tantalum vanadium carbide (Ta5VC6) (C2/m) by DFT-PBEsol -> cell volume per atom 10.6 Å³ per atom
ilmenite-type TlSbO3 by r2SCAN+rVV10 -> cell volume per atom 17.2 Å³ per atom [observed: TlSbO3 (P6322): volume = 17.40 Å³/atom (diffraction)]
strontium palladium niobium oxide (Sr23PdNb4O32) (Cm) by DFT (r2SCAN) -> cell volume per atom 17.4 Å³ per atom
Sr-Pd-Ag compound SrPd2Ag3 (P6/mmm) by DFT (r2SCAN) -> cell volume per atom 20.2 Å³ per atom
MoPt3 (Pm-3m) by DFT (r2SCAN) -> cell volume per atom 15.4 Å³ per atom
strontium indium rhenium oxide (SrInReO6) (P-31c) by DFT (r2SCAN) -> cell volume per atom 14.6 Å³ per atom
chalcopyrite In0.5Ga0.5P (I-42d) by DFT (r2SCAN) -> cell volume per atom 22.8 Å³ per atom
tantalum gallium carbide (Ta4GaC3) (P63/mmc) by DFT (r2SCAN) -> cell volume per atom 12.7 Å³ per atom
silver indium gallium selenide (Ag2InGaSe4) (I-4) by DFT (r2SCAN) -> cell volume per atom 26.4 Å³ per atom
wurtzite GaN by r2SCANh -> cell volume per atom 11.3 Å³ per atom [observed: volume = 11.52 Å³/atom (diffraction)]
MgAl2O4 spinel (Fd-3m) by r2SCAN+U+rVV10 -> cell volume per atom 9.4 Å³ per atom [observed: volume = 9.42 Å³/atom (diffraction)]
Mg16HfSn15P32 (I-4) by r2SCANh -> cell volume per atom 24.9 Å³ per atom